Calculated properties

We ran OFR2 on YGa [#63] and found that its V/N is 23 Å³ per atom. When it is measured, the volume is 23.79 Å³/atom (diffraction).

When NbWO4 [Pm] is calculated with vdW-DF2, the V/N is 13 Å³ per atom.

When CdZn7S5Se3 [#156] (same cell size and shape as MgZn7S5Se3) is calculated with r2SCAN, the average nearest-neighbor distance is 2.361 Å and the average distance from the Cd site to its 4 nearest neighbors is 2.549 Å.

We ran mBEEF on Fe2InGe [#225] (remark: not the ground state) and found that its D(E) averaged from about 0.2 eV below to about 0.2 eV above EF is 0.951 states/eV per atom, its average vF is 2.917 10⁵ m/s, its degree of spin polarisation around EF is -75.82 % and its largest atomic spin magnetic moment is 2.389 μB.

When WC-type molybdenum monophosphide (ε_biax = +3% in the (11-20) plane, all other strains zero) is calculated with HSE03, the lowest ω_opt(Γ) (< 0 if imaginary) is 364.8 cm^-1.

When Bi3SbO8 [#2] is calculated with r2SCAN, the mean high-frequency relative permittivity is 5.638 and the n_avg (long-wavelength limit, mean over directions) is 2.374.

We ran r2SCAN on Cs3Rb3H3BrCl2 [#8] and found that its mean high-frequency relative permittivity is 2.515 and its n_avg (long-wavelength limit, mean over directions) is 1.586.

We ran r2SCAN+D3(BJ)-ATM on C49 titanium disilicide (uniaxial strain ∥ [001]: +1.5%) and found that its V/N is 14 Å³ per atom. When unstrained TiSi2 (Fddd) is measured, the volume is 14.14 Å³/atom (diffraction).

We ran GAM on HfZr5In3N3 [#8] and found that its ΔHf is -0.7 eV per atom.

We ran r2SCAN on Ni2AuCu [#12] and found that its degree of spin polarisation around EF is -60.48 % and its largest atomic spin magnetic moment is 0.632 μB.

We ran r2SCAN+rVV10 on Ag2MnSnSe4 [I-42m] and found that its net spin moment is 0.6 μ_B/atom.

When La6AsP3Se2 [#5] ((100) plane strained biaxially by +1.6%) is calculated with r2SCAN, the V/N is 29 Å³ per atom.

When cadmium(II) selenide (CdSe) [#225] ((110) plane strained biaxially by +1.2%) is calculated with PBEsol (remark: without LO-TO splitting), the highest-frequency Γ mode without LO–TO splitting is 101 cm^-1. When unstrained CdSe (wurtzite, P63mc) is measured, the zone-centre TO phonon is 172 cm⁻¹ (E1 (E perpendicular to c)).

When FrK3I4 [#65] is calculated with HSE06+BSE, the RI at 589 nm (incl. excitons) is 1.938.

We ran RS-DDH on Be3N2 [P63/mmc] and found that its calculated Eg (direct) is 6.740 eV. In the lab, Be3N2 (Ia-3) shows a band gap of 3.8 eV (film, ellipsometry).

When HfPdAgCd [#216] is calculated with PBEsol, the D(E) averaged from about 0.2 eV below to about 0.2 eV above EF is 0.614 states/eV per atom, the average vF is 4.752 10⁵ m/s, the Voigt–Reuss–Hill shear modulus is 35.36 GPa, the Hill Young's modulus EH is 97.96 GPa, the elastic stiffness constant C11 is 158.1 GPa and the elastic stiffness constant C12 is 133.9 GPa.

When CdPb3Sn2Te6 [#6] (at 3 GPa) is calculated with PET-OMat-S (machine-learned potential), the V/N is 31 Å³ per atom.

We ran LAK on KNa2Au3As2 [#166] and found that its ΔHf is -0.5 eV per atom.

We ran r2SCAN on InAl2NAs2 [P3m1] (+3% biaxial strain in the (0001) plane) and found that its total energy per atom referenced to zero strain is 19.66 meV atom⁻¹ and its ⟨σ∥⟩ (tension positive) is 5.020 GPa.

When ScAlCO [#186] (uniaxial strain ∥ [1-100]: -1.6%) is calculated with HSE06, the calculated electronic band gap is 2.1 eV.

When K2NaLiSSe [#25] ((100) plane strained biaxially by +1%) is calculated with HSE12s, the calculated electronic band gap is 3.5 eV.

When Mo3Ag [#10] is calculated with EAM (force field), the V/N is 16 Å³ per atom.

We ran r2SCAN on TaRuN2 [#150] and found that its D(E) averaged from about 0.4 eV below to about 0.4 eV above EF is 0.504 states/eV per atom.

When AgBiSF2 [Cmcm] is calculated with PBEsol, the calculated electronic band gap is 2.2 eV.